Simulation summary

At the r²SCAN level, CdGa2O4 (space group P-42m) shows a volume per atom of 14.2 Å³/atom.

According to TASK, zinc-blende CdS (under +1.5% shear between [110] and [001]) has a directional harmonic mean hole mass ⟨1/m$_h$*⟩⁻¹ of 0.441 mₑ. When unstrained CdS (phase not stated) is measured, the hole mass is 0.8 m_e (weighted average).

At the r²SCAN level, LaPdInGa$_2$ (space group Imm2) (ε$_{biax}$ = +3% in the (100) plane) shows a volume per atom of 22.4 Å³/atom.

At the r²SCAN level, GaAl4Sb2As3 (space group I-4m2) shows an electron effective mass of 0.18 mₑ.

According to HSE06, Sr$_2$TiOsO$_6$ (space group Fm$\bar{3}$m) has a calculated band-gap energy of 0.00 eV.

At the PBEsol level, Sn$_7$C$_3$ (space group Cm) (remark: doubtful) shows an electronic density of states near the Fermi level (within about 0.2 eV) of 0.213 states/eV per atom.

According to r²SCAN, La2Pd4Pt2Al (space group C2/m) (+1.2% uniaxial strain along [001]) has a lattice parameter a of 9.861 Å, a lattice parameter b of 5.732 Å, a lattice parameter c of 6.296 Å, a volumetric mass density of 10.81 g/cm^3, a mean nearest-neighbour distance of 2.626 Å and a shortest Pt–X distance (X in the first shell) of 2.492 Å.

At the LDA level, LiH3O2 (space group C2/m) (-0.75% biaxial strain in the (001) plane) shows a volume per atom of 6.7 Å³/atom. Experiment gives unstrained LiH3O2 (C2/m) a volume of 7.59 Å³/atom (diffraction).

According to HISS, SrCaIrPtSn$_4$ (space group Amm2) (+1% (001) biaxial strain, out-of-plane dimension fixed) has a calculated band-gap energy of 0.00 eV.

At the r²SCAN level, CuO (space group R3m) (+2.4% biaxial strain in the (0001) plane, other dimensions held) shows an electronic density of states near the Fermi level (within about 0.2 eV) of 1.259 states/eV per atom, an E$_{strain}$ of 11.06 meV atom⁻¹ and a mean in-plane stress σ$_∥$ (positive = tensile) of 6.690 GPa.

At the optB86b-vdW level, HfMnCoPt (space group Pmmm) (ε$_{biax}$ = +1% in the (001) plane) shows an electronic density of states near the Fermi level (within about 0.2 eV) of 0.670 states/eV per atom, an average v$_F$ of 3.480 10⁵ m/s, a spin polarization near the Fermi level of -62.31 % and a highest spin magnetic moment among all atomic sites of 3.045 Bohr magnetons.

At the AM05 level, Mg$_3$SnSe$_2$Te$_2$ (space group R3m) (+2.4% (11$\bar{2}$0) biaxial strain, out-of-plane dimension fixed) shows a calculated min. direct gap of 1.219 eV.

According to SevenNet-l3i5+D3(BJ) (machine-learned potential), C$_4$Cl$_4$S$_3$ (space group P$\bar{1}$) (pressurized to 1.5 GPa) has a volume per atom of 17.7 Å³/atom. In the lab, C4Cl4S3 (P-1) at ambient pressure shows a volume of 21.18 Å³/atom (180 K, diffraction).

At the PBEsol level, Ta$_2$IrAl$_3$ (space group P6$_3$/mmc) shows an E$_f$ of -0.57 eV atom⁻¹.

At the GFN1-xTB (tight binding) level, NbS3-I (space group P-1) (+4.5% shear strain between [100] and [010]) (remark: doubtful) shows an E$_{strain}$ of 2.858 meV atom⁻¹ and a shearing stress (τ) of 1.246 GPa.

According to rev-vdW-DF2, TaSnSe4 (space group P-3m1) has a volume per atom of 24.1 Å³/atom.